## SrAg2Se2 (space group P-3m1)
HSE12s results
calculated Eg (direct): 1.608 eV

## K4Na2AsP (space group P-6m2)
r2SCAN0 results
calculated Eg (direct): 1.720 eV

## LaSc2H3At6 (space group Cm)
r2SCAN meta-GGA results
calculated Eg (direct): 2.493 eV

## ZnGa2SiP4 (space group I-42m)
B3LYP+SOC results
calculated Eg (direct): 2.829 eV

## TaRuAs (space group F-43m), (111) plane strained biaxially by -1.5%
evGW0@r2SCAN results
calculated Eg (direct): 1.563 eV

## AuNO2F6 (space group P2/m), at 2 gigapascals
TASK results
calculated Eg (direct): 2.555 eV

## Zn5Se3STe (space group Cm), +2% biaxial strain in the (001) plane
r2SCAN0 results
calculated Eg (direct): 2.997 eV

## Ruddlesden-Popper Ba2SnO4, [110] axis strained uniaxially by +2%
r2SCANh+SOC results
calculated Eg (direct): 4.509 eV

## Hf3SiO8 (space group Immm)
r2SCAN+rVV10 results
calculated Eg (direct): 3.258 eV

## KNa2POS3 (space group Cm), +4.5% biaxial (001) strain at constant perpendicular cell length
vdW-DF3-opt1 results
calculated Eg (direct): 3.177 eV

## FeSi-type RuGe, [110] axis strained uniaxially by -1%
r2SCAN meta-GGA results
remark: doubtful: the gap is so narrow that the bands may be crossed or inverted
calculated Eg (direct): 0.283 eV
experiment: unstrained RuGe (B20 cubic, P213): band gap 0.15 eV (ceramic, electrical resistivity)

## BeZn3S4 (space group P-43m), [001] axis strained uniaxially by -0.8%
HSEsol results
calculated Eg (direct): 3.870 eV

## Ca2MgS3 (space group P-3m1)
GW (G0W0 from r2SCAN) results
calculated Eg (direct): 5.409 eV

## orthorhombic perovskite KNbO3, applied [001]–[100] shear of +2.25%
GW (G0W0 from r2SCAN) results
calculated Eg (direct): 4.571 eV

## SrSbBiO6 (space group P312)
HSE06 hybrid DFT results
calculated Eg (direct): 3.444 eV

## BaCaPd2O6 (space group Amm2)
GGA-PBEsol results
calculated Eg (direct): 0.567 eV

## InAl3P2Sb2 (space group P-4m2), same cell size and shape as InGa3P2Sb2
HSE06 hybrid DFT results
calculated Eg (direct): 1.735 eV

## Ga3P2As (space group P3m1), same cell size and shape as Al3P2As
PBEsol+D3(BJ) results
calculated Eg (direct): 1.141 eV

## Ca3SiO (space group Imma), (001) plane strained biaxially by +1%
HSE06 hybrid DFT results
calculated Eg (direct): 0.578 eV
strain energy: 1.879 meV atom⁻¹
mean biaxial stress (tension positive): 1.421 GPa
experiment: unstrained Ca3SiO (Imma): band gap 0.87 eV (powder, diffuse reflectance)

## HfSi5C6 (space group R3)
DD-r2SCANH results
calculated Eg (direct): 3.201 eV

## Ba4MgS5 (space group R-3m), on the lattice of Ba4MgSe5
HSE06 hybrid DFT results
calculated Eg (direct): 3.158 eV

## ordered In0.25Al0.75N (space group Amm2), ε = -2.4% along [100], all other strain components zero
WC results
calculated Eg (direct): 2.066 eV

## InAl3As4 (space group P-43m)
r2SCAN+D3(BJ) results
calculated Eg (direct): 1.895 eV

## Zn2SnSiO6 (space group R3)
HSE06 hybrid DFT results
calculated Eg (direct): 4.051 eV

## In5GaP4Sb2 (space group C222), [010] axis strained uniaxially by -0.5%
MS2 results
calculated Eg (direct): 0.318 eV

## Ga3Al2P2Sb3 (space group R3m)
B3LYP results
calculated Eg (direct): 0.998 eV

## Zn2SnSiN4 (space group I-4), (001) plane strained biaxially by +1%
DD-RSH-CAM results
calculated Eg (direct): 3.348 eV

## Pb3Sn2SeTe4 (space group R-3m)
PBEsol0 results
calculated Eg (direct): 1.024 eV

## Pb3Hf2TiO9 (space group P3m1)
M08-HX results
remark: doubtful: the step to a band edge, which was taken from another method's bands, may not hold here
calculated Eg (direct): 7.143 eV

## Mg4ZnS5 (space group R-3m)
r2SCAN50 results
calculated Eg (direct): 6.099 eV

## Ge2BiGaTe5 (space group Cm)
HSE06 hybrid DFT results
calculated Eg (direct): 0.925 eV
hole effective mass mh* harmonically averaged over directions: 0.267 m_e

## PbAs2O6 (space group P-31m)
DFT-LDA results
calculated Eg (direct): 2.470 eV